First-principles data

We ran PBE on GaAl2N3 [Cm] (+1% biaxial strain in the (001) plane, other dimensions held) and found that its electron effective mass is 0.25 electron masses. When Ge (Fd-3m) is measured, the bulk modulus is 77.2 GPa (diamond, 298 K). When diamond-cubic Ge [Fd-3m] is calculated with PBEsol, the bulk modulus is 68 GPa. When HfSiO4 [C2, no. 5] is calculated with PBEsol (remark: doubtful), the hole mass (harmonic mean over directions) is 2.087 m_e. When HfTi2SiO8 [Pm, no. 6] (ε_[010] = +1.5%, uniaxial) is calculated with PBEsol, the electron effective mass is 1.14 electron masses. We ran PBE on TiSiC2 [P63mc, no. 186] and found that its lowest optical phonon at the zone centre (negative if imaginary) is 81.82 cm⁻¹. When TiIrO4 [P21/c] is calculated with PBEsol+U, the volume is 10.7 Å³ per atom. We ran PBEsol on ordered Ge0.5Si0.5O2 [C2221, no. 20] (ε_[001] = -1%, uniaxial) and found that its lowest optical phonon at the zone centre (negative if imaginary) is 62.82 cm⁻¹, its mean electronic relative permittivity is 2.595 and its long-wavelength refractive index (mean over directions) is 1.611. When BN (hexagonal (h-BN), P63/mmc) is measured, the smallest direct gap is 6.4 eV (film, 300 K, photocurrent spectroscopy). We ran LDA on w-BN [P63mc, no. 186] and found that its calculated smallest direct gap is 8.270 eV. When Ge3Br2I4 [P-3m1, no. 164] (biaxial ε_∥ = -1%, (0001) plane) is calculated with LDA, the calculated smallest direct gap is 1.049 eV. When antiperovskite Mn3GaC is calculated with WC, the calculated band gap is 0.00 eV. We ran rev-vdW-DF2 on ordered Hf0.6Zr0.4N [Immm, no. 71] and found that its calculated band gap is 0.00 eV. We ran SevenNet-l3i5 (machine-learned potential) on NaCuF2 [P4/mmm] and found that its lowest optical phonon at the zone centre (negative if imaginary) is 93.45 cm⁻¹. When Mn3Co6Al2Sb [P-3m1] is calculated with PET-OMat-S (machine-learned potential), the bulk modulus is 190 GPa. We ran SevenNet-0 (machine-learned potential) on BaSb2O6 [P-31m, no. 162] (biaxial ε_∥ = +0.8%, (0001) plane) and found that its energy relative to the unstrained cell is 1.458 meV/atom and its mean in-plane stress, positive in tension is 1.775 GPa. When HgZnSTe [R3m] is calculated with PET-OMat-S (machine-learned potential), the bulk modulus is 42 GPa. We ran PBEsol on ordered Sn0.5Si0.5O2 [Cmmm, no. 65] (biaxial ε_∥ = +0.5%, (010) plane) and found that its lattice constant a is 6.307 Å, its lattice constant b is 6.430 Å, its lattice constant c is 2.971 Å, its density is 5.810 g/cm³, its mean distance to the nearest neighbour is 1.847 Å and its shortest distance from O to its first shell of neighbours is 1.770 Å. When HfZr2Se6 [C2/m] (+2.4% uniaxial strain along [100]) is calculated with rev-vdW-DF2 (remark: doubtful: the gap is so narrow that the bands may be crossed or inverted), the calculated band gap is 0.08 eV. When CdSn3O4 [P4mm, no. 99] is calculated with HSE06@PBE, the calculated smallest direct gap is 1.823 eV. When MgAlPO5 [P21/c] (+1.12% shear strain between [010] and [001]) is calculated with PBEsol, the calculated smallest direct gap is 5.170 eV. When In2AlP2Sb [Imm2, no. 44] (fixed In2AlAs2Sb cell) is calculated with PBEsol (remark: without LO-TO splitting), the highest zone-center phonon is 340 cm⁻¹. We ran PBE+D3(BJ) on cubic CsSnBr3 [Pm-3m, no. 221] (ε_[110] = -2%, uniaxial) and found that its hole mass (harmonic mean over directions) is 0.047 m_e, its energy relative to the unstrained cell is 0.900 meV/atom and its uniaxial stress, positive in tension is -0.352 GPa. When ordered Li3Cd0.5Zn0.5 [R-3m, no. 166] is calculated with LDA, the formation energy is -0.15 eV per atom. We ran PBEsol on NaInTe2 [I4/mcm, no. 140] and found that its hole mass (harmonic mean over directions) is 0.457 m_e. When Ta3W2C5 [C2/m, no. 12] (fixed Ta3Nb2C5 cell) is calculated with PBEsol, the density of states within about 0.2 eV of the Fermi level is 0.367 states/eV per atom.